When Ge2SbAlTe5 (space group No. 156) is calculated with rev-vdW-DF2, the mean atomic volume is 28.4 Å^3/atom.

When Sn3Si3N8 (space group No. 6) ((010) biaxial strain, ε∥ = +2.4%, ε⊥ = 0) is calculated with PET-OMat-S (machine-learned potential), the elastic strain energy is 17.11 meV atom⁻¹ and the half-trace of the in-plane stress tensor (compression negative) is 8.137 GPa.

When TiPbCl6 (space group No. 51) is calculated with LDA, the DOS within ~0.4 eV of EF is 0.645 states/eV per atom, the degree of spin polarisation around EF is 15.74 % and the max. atomic spin moment ms is 0.231 Bohr magnetons.

When Sn2Cu3Ni3 (space group No. 25) is calculated with PBE, the maximum first-shell bond length around copper is 2.889 angstrom.

We ran PBEsol+D3(BJ) on Cs3IBr2 (space group No. 187) and found that its bulk modulus B is 14 GPa.

When K4OI2 (space group No. 139) ((100)-plane biaxial strain: -1%) is calculated with PET-OMat-S+D3(BJ) (machine-learned potential), the mean atomic volume is 33.6 Å^3/atom.

When Co3W3Ge2Si (space group No. 189) is calculated with PET-OMat-S (machine-learned potential), the ΔHf is -0.07 eV per atom.

Measurements on unstrained BeO (wurtzite, P63mc) find a band gap of 10.6 eV. When wurtzite BeO (space group P63mc) (+3% uniaxial strain along [0001], other dimensions held) is calculated with HSE06@PBE, the calculated smallest valence-to-conduction band gap at the same k-point is 9.114 eV.

We ran Tersoff (force field) on GeSi5 (space group No. 156) (P = 2 GPa) and found that its mean atomic volume is 20.0 Å^3/atom.

We ran r2SCAN on TiWSi4 (space group Amm2) (-2.4% uniaxial strain along [001]) and found that its calculated band gap Eg is 0.00 eV.

When Rh3VO6 (space group No. 65) is calculated with PBE+U, the magnetization M is 0.34 Bohr magnetons per atom.

We ran PBEsol on Cs4NiAs2Cl12 (space group R-3m) and found that its density is 3.685 g/cm³, its nearest-neighbor distance averaged over all atoms is 2.596 angstrom, its cell parameter a is 7.198 angstrom, its unit-cell parameter c is 35.12 angstrom and its mean bond length between the Ni site and its 6 nearest neighbours is 2.387 angstrom.

When Al3B3N4Sb2 (space group Cm) is calculated with vdW-DF-C09, the DOS within ~0.4 eV of EF is 0.105 states/eV per atom.

We ran PET-OMat-S (machine-learned potential) on CoAlTeSe (space group No. 156) and found that its mean atomic volume is 19.5 Å^3/atom.

When NiCoO4 (space group No. 38) is calculated with rev-vdW-DF2, the mean atomic volume is 9.0 Å^3/atom.

We ran HSE06 on HgZnSTe (space group P-4m2) and found that its calculated smallest valence-to-conduction band gap at the same k-point is 0.647 eV.

When defect chalcopyrite Ga2CdTe4 is calculated with HSE06@PBE, the calculated smallest valence-to-conduction band gap at the same k-point is 1.870 eV.

When SbReVO6 (space group No. 4) is calculated with PBE+U, the mean atomic volume is 13.6 Å^3/atom.

We ran HSE06 on Cu2CdSnTe4 (space group I-42m) and found that its calculated smallest valence-to-conduction band gap at the same k-point is 0.620 eV.

When orthorhombic ZnSiN2 is calculated with PBEsol, the me* is 0.33 mₑ.

We ran PBE+D4 on BiLi6KO6 (space group No. 166) (uniaxial [1-100] strain of +0.5%) and found that its directionally averaged hole effective mass (harmonic mean) is 1.777 mₑ, its elastic strain energy is 0.078 meV atom⁻¹ and its axial stress under uniaxial loading (tensile positive) is 0.470 GPa.

When B4SbAs3 (space group P-43m) is calculated with PET-MAD-S 1.6 (machine-learned potential), the ΔHf is 0.05 eV per atom.

When SrBaAs4O12 (space group No. 10) is calculated with MACE-MPA-0+D3(BJ) (machine-learned potential), the mean atomic volume is 13.3 Å^3/atom.

We ran EAM (force field) on CuNi2W (space group No. 225) (remark: without LO-TO splitting) and found that its ω_max(Γ) is 242 cm⁻¹.

When ZrHf5N6 (space group No. 187) ((11-20) biaxial strain, ε∥ = -3.6%, ε⊥ = 0) is calculated with PBE, the nearest-neighbor distance averaged over all atoms is 2.193 angstrom, the shortest center-to-vertex distance in the Zr coordination polyhedron is 2.214 angstrom and the maximum first-shell bond length around zirconium is 2.247 angstrom.

We ran PBEsol on TiPO4 (space group No. 63) ((010) biaxial strain, ε∥ = +1%, ε⊥ = 0) (remark: doubtful) and found that its DOS within ~0.4 eV of EF is 0.275 states/eV per atom.

When theta-TaN (space group P-6m2) is calculated with PBE, the DOS within ~0.2 eV of EF is 0.032 states/eV per atom.

When W2Ta (space group No. 69) ((001)-plane biaxial strain: +1.5%) is calculated with PBE, the frequency of the lowest Γ-point optical mode (negative values denote imaginary frequencies) is 119.5 cm⁻¹.

We ran PBEsol on LuS2 (space group No. 129) and found that its mean atomic volume is 18.1 Å^3/atom.

Experimentally, InN (wurtzite, P63mc) has a bulk modulus of 140 GPa (300 K, adiabatic, derived from measured elastic constants). When zinc-blende InN is calculated with PBEsol, the bulk modulus B is 133 GPa.

We ran PBE on Co4N (space group No. 221) and found that its magnetization M is 1.27 Bohr magnetons per atom.

When TiSiC2 (space group P3m1) (on the lattice of ZrSiC2) is calculated with PBE, the nearest-neighbor distance averaged over all atoms is 2.033 angstrom and the mean bond length between the Ti site and its 4 nearest neighbours is 2.105 angstrom.